Computed values

compound & space group & case & expt. & method & remark & result \\
\hline
Nb2Ta2CN3 & P3m1 & - & - & PET-MAD-S 1.6 (machine-learned potential) & - & bulk modulus 266 GPa \\
rhombohedral B2BaGeO6 & R-3 & under uniaxial strain of -0.75% in the [0001] direction & - & r2SCAN & without LO-TO splitting & highest zone-center phonon frequency 1240 cm⁻¹ \\
V4Ni & C2/m & on the lattice of V4Rh & - & HSE06 & - & density of states within about 0.2 eV of the Fermi level 0.799 states/eV per atom \\
Mg2AuSn & P4/mmm & - & - & r2SCAN & doubtful & density of states within about 0.2 eV of the Fermi level 0.298 states/eV per atom \\
AgSbO2 & C2/c & - & - & MACE-MPA-0 (machine-learned potential) & doubtful: it relaxed to a cell whose proportions differ from the given one's by over 8%; without LO-TO splitting & highest zone-center phonon frequency 589 cm⁻¹ \\
monoclinic Cd3Se3TeZn & Cm & - & - & HSE06 & - & lowest optical phonon at the zone centre (negative if imaginary) 33.08 cm⁻¹ \\
trigonal Ni2Pt7 & P-31m & at p = 7.5 GPa & - & HSEsol & - & calculated band gap 0.0 eV \\
tetragonal O2TeY2 & I4/mmm & +0.8% (110) biaxial strain & - & PBEsol & - & calculated smallest direct gap 2.166 eV \\
orthorhombic CdSeTe3Zn3 & Pmm2 & with the lattice vectors of MgZn3SeTe3 & - & r2SCAN & - & static dielectric constant 10 \\
tetragonal As2CsMg2Na & P4mm & - & - & AM05 & - & calculated band gap 0.8 eV \\
Mn2CoSn & F-43m & +2.4% uniaxial strain along [111], other dimensions held & unstrained Mn2CoSn (F-43m): saturation moment per atom 0.745 μB (polycrystal, 5 K, SQUID) & r2SCAN & - & net magnetic moment 2.2 μB per atom \\
monoclinic NbPtS3Se & Pm & - & - & r2SCAN+D3(BJ) & - & density of states within about 0.4 eV of the Fermi level 0.395 states/eV per atom \\
tetragonal Pd4Ru2Sc3Zr3 & I4/mmm & - & - & HSE06 & - & calculated band gap 0.0 eV \\
rhombohedral GeMgN2 & R-3m & - & - & LDA & - & hole mass (harmonic mean over directions) 0.699 m_e \\
hexagonal AlNi2Zr & P63/mmc & - & - & vdW-DF3-opt1 & - & density of states within about 0.2 eV of the Fermi level 0.707 states/eV per atom \\
monoclinic Al2Ca2Cd3Ga2Zn & C2 & under +0.75% shear between [001] and [010] & - & HSE06 & - & density of states within about 0.2 eV of the Fermi level 0.265 states/eV per atom; energy relative to the unstrained cell 0.122 meV/atom; shear stress 0.239 GPa \\
Ta9Sn2Pb & C2/m & -3.6% biaxial strain in the (100) plane & - & HSE06 & without LO-TO splitting & highest zone-center phonon frequency 222 cm⁻¹ \\
tetragonal La2NSc2Sn2 & I4/mmm & - & - & PET-MAD-S 1.6 (machine-learned potential) & without LO-TO splitting & highest zone-center phonon frequency 317 cm⁻¹ \\
orthorhombic Br3Cl3Cs2Li4 & I222 & - & - & PET-OMAD-S (machine-learned potential) & - & shear modulus (Hill average) 8.75 GPa; Young's modulus (Hill average) 22.96 GPa; highest zone-centre vibration of the computed cell 381.8 cm⁻¹; energy of mixing from CsLi2Br3 and CsLi2Cl3 in the P-4m2 structure 3.696 meV/atom; Poisson's ratio (Hill average) 0.312; longitudinal speed of sound in a polycrystal 3.108 km/s \\
trigonal C6Hf2NbTa3 & P3m1 & - & - & LDA & - & formation energy -0.8 eV per atom \\
orthorhombic BaCuSe3Y & Cmcm & - & - & PET-OMat-S (machine-learned potential) & - & formation energy -1.6 eV per atom \\
Ti4PtLi & P4/mmm & -2.4% biaxial strain in the (110) plane, other dimensions held & - & r2SCAN & - & lowest optical phonon at the zone centre (negative if imaginary) 116.5 cm⁻¹ \\
orthorhombic AlInTe3 & Cmc21 & - & - & SevenNet-l3i5+D3(BJ) (machine-learned potential) & without LO-TO splitting & highest zone-center phonon frequency 327 cm⁻¹ \\
tetragonal Mg2NaRbSb2 & P4mm & - & - & PBEsol & - & volume 31 Å³ per atom \\